crystal	symmetry	system	method	remark	result	experimental value
Zr2HfO6	P-3m1	on the lattice of Zr2TiO6	DFT-r2SCAN	-	orientationally averaged effective hole mass (harmonic average) 0.704 mₑ	-
TiIn	P4/mmm	+1.5% uniaxial strain along [100]	DFT-PBEsol	-	lattice parameter c 4.159 Å; ρ_calc 7.325 g/cm3; avg. NN distance r_NN 2.954 Å; distance from indium to the closest atom in its first coordination shell 2.954 Å; longest In bond length in the first coordination shell 3.002 Å; avg. transverse strain ε_T -0.403 %	-
Ba	P6/mmm, hexagonal	-	PBEsol+D3(BJ)	-	V/N 51.2 Å3/atom	Ba (Im-3m): volume 63.44 Å³/atom (300 K, diffraction)
molybdenum nitride MoN	P63/mmc, hexagonal	(0001)-plane biaxial strain: +2%, cell clamped out of plane	rSCAN	-	calculated bandgap 0.00 eV	unstrained MoN (hexagonal, ordered, P63mc): band gap 0 eV (a metal, no gap)
tungsten molybdenum telluride WMo3Te8	Pmm2, orthorhombic	+2% axial strain in the [001] direction	rev-vdW-DF2	-	strain energy E_s 3.513 meV atom⁻¹; uniaxial stress σ (positive in tension) 2.240 GPa	-
molybdenum zirconium nitride Mo3Zr2N5	R-3m, rhombohedral	-	DFT-r2SCAN	-	density of states N(E) averaged over approximately E_F ± 0.2 eV 0.459 states/eV per atom	-
Mg2CoO3F	Pnma	-	PBE+U	-	length of lattice vector a 10.11 Å; cell length b 3.122 Å; lattice parameter c 10.91 Å	-
platinum palladium silicide Pt3Pd5Si4	P3m1, trigonal	-	DFT-PBEsol	-	calculated bandgap 0.00 eV	-
α-SnS	-	+0.5% axial strain in the [001] direction	rev-vdW-DF2	-	electron band mass 0.20 mₑ	unstrained SnS (Pnma): electron mass 0.45 m_e (density-of-states, approximate)
PdCo2Ni	P21/m	-	DFT-PBEsol	-	V/N 11.6 Å3/atom	-
manganese iron bromide MnFeBr4	-	nanosheet	DFT-PBEsol	-	avg. NN distance r_NN 2.601 Å; thickness d from the bottommost to the topmost atom 3.002 Å; length of lattice vector a 3.713 Å; cell length b 6.477 Å; ⟨d_NN⟩ (Br site, 3-fold coordination) 2.618 Å	-
SnSi3	P-4m2	-	DFT-PBE	-	compression modulus 70 GPa	-
Zn2InPO2	I4/mmm, tetragonal	-	MACE-MPA-0 (machine-learned potential)	without LO-TO splitting	top zone-centre optical mode 455 1/cm	-
Sr2TiSnO6	Fm-3m	at 4.5 GPa	vdW-DF-C09	-	V/N 12.4 Å3/atom	-
Mg2AgCd intermetallic	Fm-3m, cubic	at p = 8 GPa	PET-OMAD-S (machine-learned potential)	-	softest optical mode frequency at q = 0 (negative if unstable) 103.4 1/cm	-
In4P2AsSb	P-4m2, tetragonal	+0.75% (001) biaxial strain	PW91	-	strain energy E_s 0.500 meV atom⁻¹; mean biaxial stress (tension positive) 0.533 GPa	-
full-Heusler NbFe2Al	Fm-3m, cubic	-1.5% (001) biaxial strain	DFT-PBEsol	without LO-TO splitting	top zone-centre optical mode 364 1/cm	-
NaSr2O6Br	Fm-3m, cubic	same cell size and shape as NaSr2O6I	DFT-PBE	-	calculated E_g^dir 0.655 eV	-
Zn4SSeTe2	P-42m, tetragonal	-	DFT (LDA)	-	calculated bandgap 0.89 eV	-
cadmium zinc sulfide CdZn2S3	Imm2, orthorhombic	(100)-plane biaxial strain: +1%, cell clamped out of plane	DFT-PBE	-	softest optical mode frequency at q = 0 (negative if unstable) 66.62 1/cm; ε_∞ (isotropic average) 6.085; static refractive index n(0) averaged over directions 2.467	-
zirconium vanadium silicide ZrVSi2	Pmn21, orthorhombic	+3.6% shear, axes [001] and [010]	DFT-r2SCAN	-	density of states N(E) averaged over approximately E_F ± 0.2 eV 0.577 states/eV per atom	-
AsI3	P-31m, trigonal	-	PBE+D3(BJ)	-	Voigt–Reuss–Hill shear modulus 7.11 GPa; Hill-averaged Young's modulus 18.02 GPa; elastic constant C11 36.94 GPa; elastic constant C12 8.70 GPa; elastic constant C13 3.13 GPa	-
vanadium oxide V2O5	I4/mmm, tetragonal	at p = 8 GPa	DFT-PBEsol	-	length of lattice vector a 4.902 Å; lattice parameter c 8.394 Å; ρ_calc 2.995 g/cm3; avg. NN distance r_NN 1.748 Å; distance from vanadium to the closest atom in its first coordination shell 1.710 Å; longest V bond length in the first coordination shell 1.776 Å	V2O5 (Pmmn) at ambient pressure: density 3.32 g/cm³ (293 K)
cesium iron manganese oxide CsFeMnO4	Cm, monoclinic	-	DFT-r2SCAN	-	magnetic moment 0.00 μB per atom	-